HSE06@PBE predicts that the (100) surface of gamma-AlH3 (film 8.1 angstroms in thickness) has a valence band maximum below the vacuum level of 6.22 eV.
As measured, HZn2AsO5 (Pnnm) has a formation enthalpy of -1402 kJ/mol (powder, 298.15 K, acid-solution calorimetry in 5 N HCl). revTPSS predicts that paradamite (HZn2AsO5) (remark: doubtful: it includes the strain energy of another functional's geometry) has a formation enthalpy of -1.26 eV/atom.
GGA-PBEsol predicts that the (001) surface of MnFe6 (C2/m) (film 14.4 angstroms in thickness) (remark: doubtful) has an average nearest-neighbor distance of 2.365 Å, a slab thickness between the outermost nuclei of 13.16 Å and a separation of the closest pair of atoms of 2.312 Å.
GGA-PBEsol predicts that Al5P3Sb2 (I-4m2) (remark: doubtful) has a direction-averaged optical dielectric constant of 10.18 and a directionally averaged long-wavelength refractive index of 3.190.